First-principles data

Crystal, Space group, observed, Method, Remark, Result
Mn2YAsN, No. 63, -, r2SCAN meta-GGA, -, E_f -0.98 eV atom⁻¹
LiMn3Te4, R-3m, -, r2SCAN meta-GGA, -, crystal density 5.80 g/cm^3; cohesion energy 3.17 eV atom⁻¹; electronic density of states at the Fermi level N(E_F) 0.382 per eV per atom
VLiO2, No. 36, -, r²SCAN+U, -, maximum atomic magnetic moment μ_max 1.46 Bohr magnetons; volume magnetization μ_0M 0.00 T; energy of the lowest non-ferromagnetic order relative to the ferromagnetic state -59 meV per magnetic atom
cotunnite-type calcium fluoride, -, -, GGA-PBE, -, magnetization M 0.00 μB per atom
hexagonal graphite (carbon), -, volume 8.82 Å³/atom (diffraction), r²SCAN+rVV10, -, volume 8.7 Å³ per atom
TaLaBa2O6, No. 14, -, r2SCAN meta-GGA, -, volume 16.2 Å³ per atom
HfHgF6, No. 148, -, r²SCAN+rVV10, -, theoretical electronic band gap 4.11 eV
Ba3SbI3, Pm-3m, -, DD-r²SCANH with spin-orbit coupling, -, minimum direct energy gap less the fundamental gap with the dielectric-dependent hybrid DD-r²SCANH 0.00 eV
TaVW2B6, I41md, -, r2SCAN meta-GGA, -, rigidity modulus 225 GPa; tensile modulus 551 GPa
NdSiTe3, R-3, -, GGA-PBE, 4f moments left out, magnetization M 0.00 μB per atom
Sn2CsBr5, No. 140, "optical gap 3.3 eV (powder, diffuse reflectance)", HSE06 hybrid DFT, -, theoretical electronic band gap 3.09 eV
AgMnLi3As2, No. 24, -, r2SCAN meta-GGA, -, magnetization M 0.00 μB per atom
quartz-type BAsO4, P3121, "density 4.004 g/cm³ (high-pressure trigonal, quartz type, calculated from X-ray cell)", GGA-PBE, -, crystal density 3.83 g/cm^3; decomposition energy (negative if stable) 48 meV per atom; cohesion energy 5.24 eV atom⁻¹
germanium tetrafluoride, No. 217, -, rev-vdW-DF2, -, magnetization M 0.00 μB per atom
RbFeO2, P41212, -, r²SCAN+U, -, theoretical electronic band gap 3.64 eV
Fe4YSi2, No. 58, -, "PBEsol+DMFT at 600 K with a fixed double counting, paramagnetic", -, gap in the paramagnetic DMFT spectral function 0.0 eV; DMFT mass renormalization 3.0; coefficient of the T-linear electronic heat capacity per formula unit in DMFT 105.3 mJ/(mol K²); highest DMFT-calculated instantaneous local moment along the quantization axis 2.17 Bohr magnetons; largest long-lived local moment along one axis in paramagnetic DMFT 1.4 Bohr magnetons